Crystal, Symmetry, System, Functional, Average volume per atom [Å^3/atom], experiment
Cd₃SnS₃Te, Amm2, -, PET-OMAD-S (machine-learned potential), 23, -
CsCl-type cobalt monosilicide, -, -1% uniaxial deformation along [111], DFT-r2SCAN, 11, -
Ba₃ScTi₂O₉, P3̄m1, -, DFT-PBEsol, 13, -
C₁₈H₈N₄O₂, C2/m, -2% uniaxial deformation along [100], SevenNet-0+D3(BJ) (machine-learned potential), 9, "unstrained C18H8N4O2 (C2/m): volume = 10.04 Å³/atom (296 K, diffraction)"
Sc3Cd2In, P4/mmm, +1.2% biaxial strain in the (100) plane, PET-OMat-S (machine-learned potential), 23, -
VWFe, P4/nmm, -, DFT-PBEsol, 13, -
monoclinic iron(III) niobate, P2/c, "biaxial ε∥ = -2%, (001) plane", MACE-MPA-0 (machine-learned potential), 11, unstrained FeNbO4 (P2/c): volume = 10.82 Å³/atom (diffraction)
HfAlIr₂, Fm3̄m, -, HSE03, 16, -
LiHg₂AlSe₄, I4̄, -, vdW-DF3-opt2, 26, -
V₄Co, Fmmm, under 12 GPa pressure, HISS, 12, -
NaLi2WO4, I-42m, -, DFT-PBEsol, 12, -
Ag5Cu3, I4mm, -2% uniaxial strain along [100], PET-OMAD-S (machine-learned potential), 15, -